| Compound | Symmetry | Case | Functional | Remark | Calculated E_g [eV] | measured |
|---|---|---|---|---|---|---|
| α-Na2MoO4 | - | [001] axis strained uniaxially by -0.5% | rev-vdW-DF2 | - | 4.5 | unstrained Na2MoO4 (Fd-3m): optical gap 4.57 eV (absorption edge from [F(R)hv]^2 plot, UV-Vis diffuse reflectance) |
| RuAu4 | R-3m | +1.5% biaxial strain in the (0001) plane, other dimensions held | DFT-PBE | - | 0.0 | - |
| Mg2ZrO4 | Imma | +2% uniaxial strain along [010] | DFT-PBEsol | - | 4.0 | - |
| cubic ZrB | - | - | PW91 | - | 0.0 | band gap 0 eV (cubic, a metal, no gap) |
| CdSnS2 | P4mm, tetragonal | external pressure of 2 GPa | rev-vdW-DF2 | - | 0.0 | - |
| InVSe4 | Pmn2_1, orthorhombic | +1.6% biaxial (001) strain at constant perpendicular cell length | DFT (LDA) | - | 0.0 | - |
| TlBiCr2O6 | Pmm2, orthorhombic | - | DFT-PBEsol | - | 0.0 | - |
| SiO2 | C2/c, monoclinic | - | DFT-PBEsol | - | 5.6 | SiO2 (amorphous): band gap 8.9 eV (approximate) |
| Pb2FeTaO6 | Fm-3m, cubic | [111] axis strained uniaxially by +1% | r2SCAN0 | not the ground state | 4.2 | - |
| ScVSi2S2 | P4mm, tetragonal | - | RPBE | - | 0.0 | - |
| Bi2Te3 | R-3m | - | GW (G0W0 from PBEsol) | - | 0.5 | band gap 0.15 eV (rhombohedral tetradymite, spectroscopy) |
| CdSnO3 | R32 | +2.25% uniaxial strain along [1-100] | r2SCAN+D3(BJ) | - | 1.0 | unstrained CdSnO3 (Pnma): band gap 3.0 eV (powder) |